Calculated properties

According to PET-OMat-S (machine-learned potential), MoGeSi (100) in Pmn2_1, #31 (3.4 Å thick layer) has a surface energy of 1.72 J m-2. At the HSE06 level, SnRbCsBr2Cl4 in I-4m2, #119 (remark: doubtful: it includes the strain energy of another functional's geometry) shows an energy of mixing ΔE_mix (reference states: CsRbSnBr6 and CsRbSnCl6, both in space group F-43m) of 3.208 meV per atom. According to PBE, ReSTe in F-43m, #216 has a unit-cell edge length a of 10.16 Å, a ρ_calc of 8.757 g/cm^3, an average nearest-neighbour interatomic distance of 2.505 Å and a shortest interatomic distance of 2.346 Å. Experiment gives it a = 10.044 Å (296 K, diffraction). According to LDA, a (110) slab of CuAu (t ≈ 10 Å, outermost Au atoms replaced with Ti) has a calculated E_gap of 0.00 eV.